Computed values

Q: What does DFT-PBEsol give for HfTaN2 in P-6m2 (remark: without LO-TO splitting)?
A: The highest-frequency Γ mode without LO–TO splitting is 606 cm^-1.

Q: What does PET-OMat-S (machine-learned potential) give for β-molybdenum disilicide in P6_222 (+1% biaxial strain in the (0001) plane) (remark: without LO-TO splitting)?
A: The highest-frequency Γ mode without LO–TO splitting is 411 cm^-1.
When unstrained MoSi2 (I4/mmm) is measured, the highest zone-centre phonon is 440 cm⁻¹ (Raman scattering).

Q: What does PET-OMat-S+D3(BJ) (machine-learned potential) give for Sc2Al3B3N8 in Pm (remark: without LO-TO splitting)?
A: The highest-frequency Γ mode without LO–TO splitting is 1054 cm^-1.

Task: estimate the PET-MAD-S 1.6 (machine-learned potential) result for InGaAlN3 in P3m1 (remark: without LO-TO splitting).
Answer: highest-frequency Γ mode without LO–TO splitting 773 cm^-1

Q: What does PET-OMat-S (machine-learned potential) give for β-LiAg in Pm-3m (remark: without LO-TO splitting)?
A: The highest-frequency Γ mode without LO–TO splitting is 307 cm^-1.

Task: estimate the PET-OMat-S+D3(BJ) (machine-learned potential) result for Al6N5P in P-6m2 (remark: without LO-TO splitting).
Answer: highest-frequency Γ mode without LO–TO splitting 1008 cm^-1

Q: What does DFT-PBEsol give for beta-silicon nitride (-1.6% biaxial strain in the (10-10) plane) (remark: without LO-TO splitting)?
A: The highest-frequency Γ mode without LO–TO splitting is 1067 cm^-1.
Experiment gives unstrained Si3N4 (beta, P63/m) a highest zone-centre phonon of 1045 cm⁻¹ (ceramic, 300 K, micro-Raman).

Task: estimate the PET-OMat-S (machine-learned potential) result for TiNbCu4Al2 in P4/mmm (remark: without LO-TO splitting).
Answer: highest-frequency Γ mode without LO–TO splitting 311 cm^-1